Simulation summary

hexagonal Ti (P6/mmm, hexagonal), pressure: 8 GPa
functional: PBE
remark: without LO-TO splitting
highest optical phonon frequency at Γ: 234 cm⁻¹

L11 NiCu (R3̄m, rhombohedral), under biaxial strain of +1% in the (0001) plane
functional: WC
average electron speed at the Fermi level: 3.410 10⁵ m/s
largest on-site spin moment: 0.000 μB

Ca3Mn2O7 (Cmc21), +3% uniaxial strain along [001]
functional: PBEsol
cell volume per atom: 11.1 Å^3/atom
experiment: unstrained Ca3Mn2O7 (Cmc21): volume = 11.10 Å³/atom (298 K, diffraction)

trigonal NiBr₂ (P3̄m1, trigonal), initialized in the C2/m phase
functional: rev-vdW-DF2
heat of formation: -0.60 eV per atom
experiment: formation enthalpy = -212 kJ/mol, or -0.732 eV/atom (CdI2 type)

Zr3Si3N8 (R3), +0.8% uniaxial strain along [0001]
functional: PBE
mean transverse normal strain: -0.235 %

rhombohedral LiNbO₃ (R3c, rhombohedral)
functional: PET-OMat-S (machine-learned potential)
cell volume per atom: 11.1 Å^3/atom
experiment: volume = 10.62 Å³/atom (293 K, diffraction)

TiGePTe₂, 2D slab, +2% in-plane biaxial strain
functional: r2SCAN
calculated energy band gap: 0.00 eV

CaV4O7 (C2/c)
functional: PBE+U
cell volume per atom: 15.2 Å^3/atom

orthorhombic TiSi (Cmmm, orthorhombic)
functional: LAK
electronic DOS in a window of about ±0.2 eV centered on the Fermi energy: 0.532 states/eV per atom

monoclinic Cu₂In₂SeS₃ (C2, monoclinic)
functional: r2SCAN+D3(BJ)-ATM
directionally averaged hole effective mass (harmonic mean): 0.263 m0

cubic Sr₂FeWO₆ (Fm3̄m, cubic)
functional: PET-OMat-S (machine-learned potential)
cell volume per atom: 13.0 Å^3/atom
experiment: Sr2FeWO6 (P21/c): volume = 12.57 Å³/atom (diffraction)

monoclinic MoSeS (C2/m, monoclinic), under biaxial strain of +2% in the (100) plane
functional: HSE06@PBE
calculated energy band gap: 1.16 eV
experiment: MoSeS (P3m1): optical gap = 1.78 eV (film, 1 layer, 0 K, photoluminescence of the neutral exciton)